Computed values

Calculations on Ga5Al3Te3Se5 in P3m1 with vdW-DF3-opt2 (remark: doubtful: it includes the strain energy of another functional's geometry) yield a ΔE<sub>f</sub> of -0.51 eV/atom. Calculations on Cu2InGaSe4 in I-4 with PET-OMAD-S (machine-learned potential) yield a V/N of 24.0 Å^3/atom. With HSEsol, we obtain for Rh<sub>3</sub>ReAs<sub>4</sub> in Pm, no. 6 a theoretical band gap E<sub>g</sub> of 0.00 eV. With LAK, we obtain for RbFeF6 in R-3m an orientationally averaged effective hole mass (harmonic average) of 3.981 m₀ and a largest atomic spin magnetic moment of 2.630 μB. As measured, CdTiO3 (R-3) has a band gap of 4.0 eV (film, 151.04 nm, UV-Vis transmission). Calculations on ilmenite CdTiO3 in R-3 (at 6 GPa) with GW (G0W0 from PBE) yield a theoretical lowest direct band-gap energy E<sub>dir</sub> of 4.611 eV. With SG4, we obtain for Ni3Si4 in C2/m (+2.4% biaxial strain in the (010) plane, other dimensions held) a mean density of states in a window of roughly ±0.2 eV centred on E<sub>F</sub> of 0.341 states/eV per atom. Calculations on HgWO<sub>4</sub> in Cmcm, no. 63 with r2SCAN0 yield a theoretical band gap E<sub>g</sub> of 3.34 eV. With MGGAC, we obtain for Nb2TaVSi4Sb4 in I4mm (on the lattice of Nb2TaVGe4Sb4) a mean density of states in a window of roughly ±0.4 eV centred on E<sub>F</sub> of 0.239 states/eV per atom.